Benchmark for trirutile-type NiSb2O6

Lattice constant a: calculated: HSE06 4.656 Å | experiment: 4.63 Å (trirutile)
Lattice constant c: calculated: HSE06 9.22 Å | experiment: 9.223 Å (tetragonal trirutile, powder X-ray diffraction); 9.18 Å (trirutile); 9.219 Å (trirutile)